Ir2ZnAl [P4/mmm] was studied in HSE06 hybrid DFT, where its DOS near EF (about ±0.4 eV) equals 0.182 states/eV per atom.
Within r²SCAN+D3(BJ)-ATM, a neutral Os-on-Rb antisite defect (Os_Rb) in Rb2OsF2Cl4 [C2/m] (36-atom cell) is found to have a net spin magnetization integrated over the cell of 7 μB and a largest atomic spin magnetic moment of 1.111 μB.
Within DFT (PBEsol), a (1 1 0)-oriented surface of VMnAl2 [F-43m] (4.1 Å film) is found to have a WF of 4.77 eV.
A neutral O-site vacancy (V_O) (site 6 of 6) in CuGaSn3O8 [Cm] (26-atom cell, from the pure elements) was studied in DFT (PBEsol), where its energy of formation equals 3.66 eV.
A substitutional Sr impurity at the K site (Sr_K) (site 1 of 2) in α-KTe (1 in 18) was studied in DFT-LDA (remark: doubtful: it includes the strain energy of another functional's geometry), where its substitutional energy equals -2.28 eV.
Within r²SCAN+D3(BJ)-ATM, a (1 0 0)-oriented surface of B3N2P [I-4m2] (5.5 Å film) is found to have a conduction band minimum below the vacuum level of 4.18 eV.
In the lab, GeS (Pnma) shows a band gap of 1.74 eV (orthorhombic, 4.2 K). orthorhombic GeS [Pnma] was studied in HSE06 hybrid DFT, where its calculated widest DOS gap near the Fermi level EF equals 1.701 eV and its calculated E_LUMO − E_HOMO equals 1.701 eV.
Within HSE06 hybrid DFT, Ga6NP5 [C222] is found to have a calculated widest DOS gap near the Fermi level EF of 1.653 eV and a calculated E_LUMO − E_HOMO of 1.653 eV.
TiFeSi [P-62m] was studied in r2SCAN meta-GGA (remark: doubtful: the average over energy may be far from the value at the Fermi level itself, and can even change the other way), where its DOS near EF (about ±0.4 eV) equals 0.583 states/eV per atom and its spin polarisation near the Fermi level equals 16.48 %.
Within r2SCAN meta-GGA, TaSi2C3 [Cmc21] is found to have an atomic volume of 11.3 Å³ per atom.
Hf substituting for W (site 1 of 2) in TaW2MoP4 [P3m1] (1 in 8) was studied in r²SCAN+SOC, where its DOS near EF (about ±0.4 eV) equals 0.374 states/eV per atom.
A substitutional Cl impurity at the Se site (Cl_Se) (site 1 of 2) in TiPt2S2Se4 [P-3m1] (1 in 16) was studied in v2-sregTM, where its DOS near EF (about ±0.4 eV) equals 0.383 states/eV per atom.
Within optB86b-vdW, a (10-10) thin film of Mg3Ir2PdIn3 (about 13 Å thick (on the ordered crystal's own axes), with Hg for the outermost In) is found to have a DOS near EF (about ±0.2 eV) of 0.469 states/eV per atom.
Rh3Co4 [R-3m] was studied in r²SCAN+rVV10, where its atomic volume equals 12.3 Å³ per atom.
The (010) surface of NbMo5 [C2/m] (8.9 Å film) was studied in BEEF-vdW (remark: doubtful), where its DOS near EF (about ±0.2 eV) equals 0.812 states/eV per atom.
As measured, AgCNS (C2/c) has a band gap of 3.4 eV (powder, nanostructure, diffuse reflectance). A substitutional Hg impurity at the Ag site (Hg_Ag) in AgCNS [Pnnm] (1 in 8) was studied in HSE06 hybrid DFT, where its calculated widest DOS gap near the Fermi level EF equals 1.495 eV, its calculated E_LUMO − E_HOMO equals 0.631 eV, its net spin magnetization integrated over the cell equals 1 μB and its largest atomic spin magnetic moment equals 0.289 μB.
Pt substituting for Ag in PdAu4Ag4 [I4/mmm] (1 in 12) was studied in r²SCAN+SOC (remark: doubtful: it includes the strain energy of another functional's geometry), where its substitutional energy equals 0.25 eV.
Within PBEsol+D3(BJ), a neutral S-site vacancy (V_S) in Cd2OS [Cmc21] (32-atom cell) is found to have a calculated widest DOS gap near the Fermi level EF of 1.052 eV and a calculated E_LUMO − E_HOMO of 1.052 eV.
Measurements on bulk Nb3Br8 (layer-dimerized low-temperature phase, R-3m) find an optical gap of 0.37 eV (single crystal, FTIR transmission spectroscopy). Within HSE06+D3(BJ), a freestanding sheet of Nb3Br8 [P-3m1] (1 layer) is found to have a calculated VBM–CBM gap of 0.00 eV.
Within HSE06 hybrid DFT, BaSr2Te2S [C2/c] is found to have an atomic volume of 36.2 Å³ per atom.
V2Mo5 [C2/m] was studied in vdW-DF3-opt1, where its calculated VBM–CBM gap equals 0.00 eV.
Within PET-OMat-S (machine-learned potential), a (11-20)-oriented surface of CdZn3Se2Te2 [R3m] (6.3 Å film) is found to have a γ_surf of 0.25 J m-2.
A neutral Y interstitial in Y6RuI10 [P-1] (34-atom cell, from the pure elements) was studied in DFT (PBEsol), where its energy of formation equals 0.31 eV.
When undoped AgInSe2 (I-42d) is measured, the band gap is 1.18 eV. Within r2SCAN meta-GGA, a substitutional Na impurity at the Ag site (Na_Ag) in chalcopyrite AgInSe2 [I-42d] (1 in 8) is found to have a calculated widest DOS gap near the Fermi level EF of 0.543 eV and a calculated E_LUMO − E_HOMO of 0.543 eV.
Within DFT (PBEsol), the (100) surface of Nb7Mo [I4/mmm] (6.9 Å film) (remark: doubtful) is found to have a DOS near EF (about ±0.2 eV) of 1.273 states/eV per atom.
Within r2SCAN meta-GGA, a (1 0 1)-oriented surface of Pd5Zn4Al [P4/mmm] (9.0 Å film) is found to have an average nearest-neighbor distance ⟨dNN⟩ of 2.545 Å, a distance between the top and bottom atomic planes of the slab of 8.242 Å and a smallest interatomic separation of 2.460 Å.
Within SOGGA, the (110) surface of Ir4CuAl5 [P4/mmm] (6.3 Å film) is found to have a DOS near EF (about ±0.2 eV) of 0.506 states/eV per atom.
A neutral Ga-on-In antisite defect (Ga_In) in InGa2Te4 [I-4] (35-atom cell, from the pure elements) was studied in HSE06 hybrid DFT (remark: doubtful: it includes the strain energy of another functional's geometry), where its energy of formation equals -0.06 eV.
A neutral Sn-site vacancy (V_Sn) in HfZrSn [Pnma] (24-atom cell, from the pure elements) was studied in DFT (PBEsol), where its energy of formation equals 3.85 eV.
ZnCr2SnO6 [R3] was studied in r²SCANh, where its calculated widest DOS gap near the Fermi level EF equals 3.552 eV, its calculated E_LUMO − E_HOMO equals 3.552 eV and its largest atomic spin magnetic moment equals 2.617 μB.
Zr6IrBi2 [P-62m] was studied in SCAN (remark: doubtful: it includes the strain energy of another functional's geometry), where its E_form equals -0.65 eV/atom.
A freestanding sheet of PdSnSe3 [P21/m] (2 layers) was studied in r²SCAN+D3(BJ), where its energy of cleavage equals 0.40 J m-2.